Computed values

formula; symmetry; case; functional; V/N [A^3/atom]; lab value
Pd4Zr6TiHf; I4mm, #107; -; r²SCAN+SOC; 19.4; -
CoGe; Pnma, #62; -2% (010) biaxial strain; hybrid DFT (HSE06); 12.5; -
ZrHf3CN3; Pmmm, #47; -; MACE-MPA-0 (machine-learned potential); 11.9; -
AlGaIn2Sb2AsP; Cm, #8; -; vdW-DF; 30.8; -
GaHg2AgTe4; I-42m, #121; -; PET-OMAD-S (machine-learned potential); 32.3; -
ZrGe2O6; P-31m, #162; -; rigid-ion Morse (force field); 10.4; -
K2SCl4; I4/mmm, #139; -; DFT (PBEsol); 28.7; -
BaSrNi4; Immm; -; DFT (PBEsol); 20.0; -
Zn2HgCdSe4; P-42m, #111; -; MACE-MPA-0 (machine-learned potential); 27.0; -
NiZn3Ru4P4; P-43m, #215; -; hybrid DFT (HSE06); 13.8; -
Pb6S5Te; C2/m, #12; -; PET-OMAD-S (machine-learned potential); 27.0; -
Zn2AgCa; R3m, #160; -; DFT (r2SCAN); 21.2; -
Al7N2P4As; R3m, #160; -; r²SCAN+D3(BJ)-ATM; 17.6; -
ordered Sr0.5Ca0.5Ge; Amm2, #38; -; DFT (LDA); 25.2; -
ZrTe; I4_1md, #109; -; DFT (r2SCAN); 24.3; ZrTe (P-6m2): volume = 23.68 Å³/atom (diffraction)
Lu3LaN2Se2F2; Cm, #8; -; DFT (PBEsol); 18.5; -